Simulation summary

LaIrCu in P-6m2
functional: BLYP
atomic volume: 22.6 A^3/atom

CaAl2Te4 in Cccm
functional: PET-OMAD-S (machine-learned potential)
atomic volume: 30.5 A^3/atom

Hg3Se2Te in P3m1
functional: Stillinger-Weber (force field)
atomic volume: 29.9 A^3/atom

alpha-B in R-3m, at 5 GPa
functional: DFT-r2SCAN
atomic volume: 7.1 A^3/atom
expt.: B (R-3m) at ambient pressure: volume 7.32 Å³/atom (diffraction)

Pd2P4SO11 in P2
functional: r2SCANh
atomic volume: 14.6 A^3/atom

Lu2Zr2O7 in C2/m
functional: DFT-r2SCAN
atomic volume: 15.8 A^3/atom

Nb2Mo2Se5Te3 in P3m1
functional: rVV10
atomic volume: 24.1 A^3/atom

Cu2ScInS3Te in P1
functional: PET-OMat-S (machine-learned potential)
atomic volume: 23.1 A^3/atom

RhIn6 in P4/mmm
functional: SevenNet-0 (machine-learned potential)
remark: doubtful: it relaxed to a cell whose proportions differ from the given one's by over 8%
atomic volume: 25.2 A^3/atom

Ti2Pt2S3Se5 in Pm, +2.25% uniaxial strain along [001]
functional: HSE06+D3(BJ)
atomic volume: 19.8 A^3/atom

Mg4ZnS3Se2 in R3m, +0.5% biaxial strain in the (0001) plane
functional: PET-OMat-S (machine-learned potential)
atomic volume: 24.1 A^3/atom

Ir2PdSi2 in P4/mbm
functional: GAM
atomic volume: 13.4 A^3/atom

Hf3BN2 in Immm, -2.25% biaxial strain in the (001) plane
functional: r2SCAN+rVV10
atomic volume: 11.8 A^3/atom

WMn2 in Fd-3m
functional: SevenNet-l3i5 (machine-learned potential)
atomic volume: 12.4 A^3/atom

Mg6Ga3Si2Ge in C2
functional: PET-OMat-S (machine-learned potential)
atomic volume: 19.8 A^3/atom

ordered Mg0.75Cd0.25Te in P-43m
functional: DFT-PBEsol
atomic volume: 33.6 A^3/atom

zinc-blende GaN in F-43m, +3% biaxial strain in the (110) plane
functional: DFT-r2SCAN
atomic volume: 12.0 A^3/atom
expt.: unstrained GaN (P63mc): volume 11.52 Å³/atom (diffraction)

CsTlInNbTe4 in I222
functional: DFT-PBEsol
atomic volume: 37.2 A^3/atom

La5ScIn2N2 in I4/mmm
functional: r2SCAN+SOC
atomic volume: 25.5 A^3/atom

CsBrF2 in Pnnm, at 6 GPa
functional: DFT-PBEsol
atomic volume: 20.0 A^3/atom

SrAlPdGe2 in I-4m2
functional: BLYP
atomic volume: 21.9 A^3/atom

Fe4Pd6ZnAg in I4/mmm
functional: DFT-HSE06
remark: doubtful: the cell isn't fully relaxed
atomic volume: 14.8 A^3/atom

AcKSe2 in R-3m, -1% biaxial strain in the (0001) plane
functional: DFT-r2SCAN
atomic volume: 34.3 A^3/atom

Ti2Ni3 in C2/m
functional: PET-OMat-S (machine-learned potential)
atomic volume: 12.8 A^3/atom

Pb3HgTe4 in Pm
functional: DFT-r2SCAN
atomic volume: 40.8 A^3/atom

tetragonal zircon BiVO4 in I41/amd
functional: DFT (LDA)
atomic volume: 14.2 A^3/atom
expt.: volume 14.63 Å³/atom (diffraction)

Pd4Mo in R-3m
functional: SCAN+rVV10
atomic volume: 14.8 A^3/atom

LaAuAs in P63/mmc
functional: optPBE-vdW
atomic volume: 24.5 A^3/atom

SrAg5 in F-43m, at 1 GPa
functional: HISS
atomic volume: 21.3 A^3/atom
expt.: SrAg5 (P6/mmm) at ambient pressure: volume 21.29 Å³/atom (diffraction)

BeMgSn2P4 in I-42m
functional: PBE0
atomic volume: 22.0 A^3/atom

MgZnCdBeSe4 in I-4
functional: DFT-r2SCAN
atomic volume: 23.3 A^3/atom

BaIn2Ga2 in I4/mmm
functional: HSEsol+SOC
atomic volume: 25.0 A^3/atom